## AuScCl4 [C2/m]
PBE+D3(BJ) results
remark: without LO-TO splitting
ω_max(Γ): 313 1/cm

## Ba2AgSb [Fm-3m], ε_biax = -1.5% in the (001) plane
PBEsol results
remark: without LO-TO splitting
ω_max(Γ): 100 1/cm

## V3Mn3Ga2N2 [P-4m2]
MACE-MPA-0 (machine-learned potential) results
remark: without LO-TO splitting
ω_max(Γ): 548 1/cm

## carbon (C), freestanding sheet, uniaxial ΔL/L_0 = -1% along the in-plane direction orthogonal to a shortest lattice vector
GFN1-xTB (tight binding) results
remark: without LO-TO splitting
ω_max(Γ): 1531 1/cm

## Pb2HfTiO6 [Pmm2], ε_biax = -1% in the (001) plane
PET-MAD-S 1.6 (machine-learned potential) results
remark: without LO-TO splitting
ω_max(Γ): 731 1/cm

## Ge3Si3N8 [C2]
PET-OMat-S (machine-learned potential) results
remark: without LO-TO splitting
ω_max(Γ): 894 1/cm

## Heusler LiAg2In
PBE results
remark: without LO-TO splitting
ω_max(Γ): 278 1/cm

## cubic potassium tantalate
PBEsol results
remark: without LO-TO splitting
ω_max(Γ): 533 1/cm
experimental value: highest zone-centre phonon = 546 cm⁻¹ (single crystal, 300 K, hyper-Raman scattering)

## WMoS3Se [Cm], applied [001]–[010] shear of +4.5%
PBE+D3(BJ) results
remark: without LO-TO splitting
ω_max(Γ): 438 1/cm

## InBPSb [R3m]
PBEsol+D3(BJ) results
remark: without LO-TO splitting
ω_max(Γ): 702 1/cm

## ordered In0.5Al0.5N [R-3m], cell parameters taken from ScAlN2
PBE results
remark: without LO-TO splitting
ω_max(Γ): 654 1/cm

## Ta2NbP3 [P-62c]
PBEsol results
remark: without LO-TO splitting
ω_max(Γ): 418 1/cm

## ordered W0.5Mo0.5 [P4/mmm], cell parameters taken from WRu
RPBE results
remark: without LO-TO splitting
ω_max(Γ): 246 1/cm

## Ce2S2Te [P-3m1]
PBE results
remark: without LO-TO splitting
ω_max(Γ): 250 1/cm

## GdAgSSe [I4_1md]
SevenNet-l3i5 (machine-learned potential) results
remark: without LO-TO splitting
ω_max(Γ): 257 1/cm

## L12 TaIr3
PBE results
remark: without LO-TO splitting
ω_max(Γ): 171 1/cm

## α-tin [Fd-3m], +1.5% equibiaxial strain in (001), other strain components zero
r²SCAN results
remark: without LO-TO splitting
ω_max(Γ): 181 1/cm
experimental value: Sn (alpha-Sn, diamond structure, Fd-3m): highest zone-centre phonon = 197 cm⁻¹ (film, Raman spectroscopy)

## MgAgZnGe [F-43m]
SevenNet-l3i5 (machine-learned potential) results
remark: without LO-TO splitting
ω_max(Γ): 188 1/cm

## Ag2CuIn3Sn2 [Pm]
PET-OMAD-S (machine-learned potential) results
remark: without LO-TO splitting
ω_max(Γ): 176 1/cm

## GaAl4PAs4 [R3m], ε_biax = -2% in the (0001) plane
r²SCAN results
remark: without LO-TO splitting
ω_max(Γ): 451 1/cm

## K2NiO2 [I4/mmm], -3.6% equibiaxial strain in (001), other strain components zero
PW91 results
remark: without LO-TO splitting
ω_max(Γ): 804 1/cm

## KBi4O6I [P6/mmm]
r²SCAN results
remark: without LO-TO splitting
ω_max(Γ): 678 1/cm

## HfSSe [P3m1]
PBE+D3(BJ) results
remark: without LO-TO splitting
ω_max(Γ): 304 1/cm

## beta-NiGa, ε_biax = -3% in the (110) plane
SevenNet-0 (machine-learned potential) results
remark: without LO-TO splitting
ω_max(Γ): 255 1/cm